Calculated properties

AuAg$_{3}$ (Cmmm, No. 65) / r2SCAN / DOS within ~0.2 eV of E$_{F}$: 0.261 states/eV per atom
Nb2WCN2 (P3m1, #156), ε = +1.6% along [0001], all other strain components zero / PBEsol / DOS within ~0.2 eV of E$_{F}$: 0.167 states/eV per atom
NbMo$_{5}$IrPt (Pmm2, No. 25) / vdW-DF-cx / DOS within ~0.2 eV of E$_{F}$: 1.187 states/eV per atom
manganese(IV) oxide (Pnnm, No. 58) / rev-vdW-DF2 / DOS within ~0.2 eV of E$_{F}$: 0.215 states/eV per atom / largest on-site spin moment: 2.434 μB; vs measured: MnO2 (rutile, P42/mnm): ordered moment = 2.34 μB (for Mn, neutron scattering)